Calculated properties

- F6 I1 Tl1 (R$\bar{3}$m): r2SCAN meta-GGA mean electron mass 1.26 m_e
- bismuth oxyselenide (I4/mmm), uniaxially strained by +1.5% along [100]: DFT (PBEsol) (remark: doubtful: the gap is so narrow that the bands may be inverted) mean electron mass 0.16 m_e; vs measured: unstrained Bi2O2Se (tetragonal anti-ThCr2Si2 type, I4/mmm): electron mass = 0.17 m_e (single crystal, in the basal plane, Shubnikov-de Haas)